Crystal & Space group & System & Functional & Remark & Result & measured \\
\hline
scandium vanadate (ScVO$_4$) & P2/c & - & PET-OMat-S (machine-learned potential) & - & average volume per atom 10.9 Å^3/atom & ScVO4 (I41/amd): volume 11.72 Å³/atom (diffraction) \\
YCrO$_4$F & C2/m & Br-on-O substitution (BrO) (site 1 of 3), 1 in every 16 substituted & hybrid DFT (HSE06) & - & a 9.145 Å; length of lattice vector b 7.132 Å; c 6.932 Å; d$_{avg}$ (doped site to nearest atom) 2.280 Å; volume change per atom 3.998 % & - \\
Au5Zn2 & C2/c & (001) surface, 11.0 Å film & DFT (r2SCAN) & - & calculated band gap 0.00 eV & - \\
intermetallic W$_2$MoAl$_8$ & C2/m & - & r²SCAN+SOC & doubtful: the average over energy may be far from the value at the Fermi level itself, and can even change the other way & density of states within about 0.4 eV of the Fermi energy 0.195 states/eV per atom & - \\
La$_2$NiS (lanthanum nickel sulfide) & Cmcm & (001)-oriented surface, 8.2 Å thick & DFT (r2SCAN) & - & density of states within about 0.2 eV of the Fermi energy 0.580 states/eV per atom & - \\
Fe$_5$GaP (iron gallium phosphide) & P4/mmm & neutral Fe on the P site (FeP), 28-atom supercell, elemental reference states & DFT (PBEsol) & - & formation energy E$_f$ 3.19 eV & - \\
Co4Ga3Al & P4/mmm & Cu substituting for Co (next to 4 Al and 4 Ga), 1 in 16 & DFT (PBEsol) & - & a 2.838 Å; c 11.42 Å; doped-site bond distance d$_{avg}$, averaged over the 8 nearest neighbours 2.493 Å; volume change per atom 0.886 % & - \\
Ba3Ag2Zn4 & C2/m & - & DFT (r2SCAN) & - & a 12.17 Å; length of lattice vector b 4.680 Å; c 9.286 Å; mass density 5.722 g/cc; mean distance to the closest neighbouring atom 2.946 Å; β (conventional cell) 102.5 ° & - \\
ZrSn$_2$S$_3$Se$_3$ & P3m1 & - & r²SCAN+D3(BJ) & - & a 7.489 Å; c 18.23 Å & - \\
Hf2ZrS4Se2 & - & neutral Se vacancy (next to 1 Hf and 2 Zr) in a sheet, 27-atom cell & PBEsol+SOC & doubtful: the moment doesn't fit the electron count, so bands are partly filled on this k-mesh & net μ$_{spin}$ per cell 1.5 μ_B; largest on-site spin moment 0.296 μ_B; magnitude of the largest atomic orbital magnetic moment 0.011 μ_B & - \\
intermetallic CaHf$_4$Zn$_5$ & P4/mmm & - & DFT (PBEsol) & - & ΔE$_f$ -0.19 eV/atom & - \\
KLi$_6$TaO$_6$ (potassium lithium tantalum oxide) & R-3m & neutral vacancy on the Ta sublattice (VTa), 56-atom supercell, elemental reference states & DFT (PBEsol) & - & formation energy E$_f$ 18.20 eV & - \\
neptunium monosulfide (NpS) & Fm-3m & (110)-oriented surface, 9.6 Å thick & DFT (LDA) & - & vacuum work function 3.01 eV & - \\
intermetallic Ti$_3$W & Cmcm & neutral W on the Ti site (WTi) (14-fold site), W-rich case, periodic cell with 32 atoms & BEEF-vdW & doubtful: it includes the strain energy of another functional's geometry & formation energy E$_f$ 0.24 eV & - \\
intermetallic Ni$_3$Ag$_3$Sn$_2$ & Pmm2 & neutral vacancy on the Ni sublattice (VNi) (site 1 of 2), 32-atom supercell, elemental reference states & PET-OMat-S (machine-learned potential) & - & formation energy E$_f$ 0.28 eV & - \\
Sr3CaHf4O12 & Pm & Cl substituting for O (site 2 of 8), 1 in 24 & hybrid DFT (HSE06) & - & calculated widest DOS gap near the Fermi level E$_F$ 5.774 eV; calculated E$_{LUMO}$ − E$_{HOMO}$ 0.000 eV & - \\
Gd2S3-type yttrium oxide & Pnma & - & DFT (PBEsol) & - & average volume per atom 12.5 Å^3/atom & Y2O3 (Ia-3): volume 14.87 Å³/atom (diffraction) \\
BaIrGa2 & P63/mmc & Pb substituting for Ga, 1 in 16 & r²SCAN+rVV10 & - & density of states within about 0.4 eV of the Fermi energy 0.604 states/eV per atom & - \\
MoPdSe$_4$ (molybdenum palladium selenide) & P2$_1$/c & - & SG4 & - & density of states within about 0.4 eV of the Fermi energy 0.562 states/eV per atom & - \\
TeSe (001) surface & P2$_1$2$_1$2$_1$ & 16.8 Å thick & hybrid DFT (HSE06) & - & calculated minimum direct band gap 1.038 eV & bulk Se0.5Te0.5 (alloy, P3121): optical gap 0.75 eV (approximate, nominal composition, optical absorption) \\
Ti6Ga2O & Fm-3m & - & MACE-MPA-0 (machine-learned potential) & - & ΔE$_f$ -0.91 eV/atom & - \\
Cu2RuPtZn & C2 & - & PET-OMAD-S (machine-learned potential) & - & Voigt–Reuss–Hill shear modulus 56.80 GPa; aggregate Young's modulus Y (VRH) 155.1 GPa; highest zone-center phonon frequency of the computed cell 240.1 1/cm; formation energy referenced to the C2/c phases of Cu$_3$PtZn and Ru$_3$PtZn 132.4 meV atom⁻¹; polycrystalline Poisson's ratio ν (Hill average) 0.365; longitudinal wave velocity of the polycrystalline aggregate 4.618 km s⁻¹ & - \\
Sc$_8$Te$_3$Se$_9$ & C2 & - & hybrid DFT (HSE06) & - & formation energy referenced to the Fddd phases of Sc$_2$Te$_3$ and Sc$_2$Se$_3$ 16.62 meV atom⁻¹ & - \\
Pt2Si3 & P63/mmc & W substituting for Si (4-fold site), 1 in 18 & PET-OMat-S (machine-learned potential) & - & substitution energy E$_{sub}$ 2.48 eV & - \\
intermetallic TiAl$_2$ (10-10) surface & P6$_3$/mmc & 4.4 Å thick & DFT (r2SCAN) & - & mean distance to the closest neighbouring atom 2.587 Å; slab thickness between the outermost nuclei 3.298 Å; separation of the closest pair of atoms 2.455 Å & - \\
indium(III) telluride (In$_2$Te$_3$) & R-3c & (10-11)-oriented surface, 12.2 Å thick & hybrid DFT (HSE06) & - & electron affinity χ 4.57 eV & - \\
intermetallic Fe$_2$CoNi$_3$ (10-10) surface & P-3m1 & 6.4 Å thick & MACE-MPA-0 (machine-learned potential) & - & E$_{surf}$ 2.40 J/m^2 & - \\
BaGa$_2$Si$_2$ (barium gallium silicide) & Cmcm & - & hybrid DFT (HSE06) & - & density of states within about 0.4 eV of the Fermi energy 0.125 states/eV per atom & - \\
chalcopyrite zinc tin arsenide & - & P-on-As substitution (PAs), 1 in every 16 substituted & MS-PBEl & doubtful: it includes the strain energy of another functional's geometry & substitution energy E$_{sub}$ 0.03 eV & - \\
NiCO$_5$ & P1 & 2D form, 2L & TASK & doubtful: the run may have ended in a false, metastable or unconverged electronic or spin state & largest on-site spin moment 1.440 μ_B & - \\
Sc$_{10}$Sb$_5$As$_3$Se$_2$ & Pm & - & DFT (r2SCAN) & - & mass density 5.209 g/cc; mean distance to the closest neighbouring atom 2.768 Å; a 8.973 Å; length of lattice vector b 5.704 Å; c 8.977 Å; β (conventional cell) 90.34 ° & - \\
ZnTa2O6 & P42/mnm & Mo substituting for Zn, 1 in 4 & DFT (PBEsol) & doubtful: two programs disagree under PBEsol & largest on-site spin moment 1.134 μ_B & - \\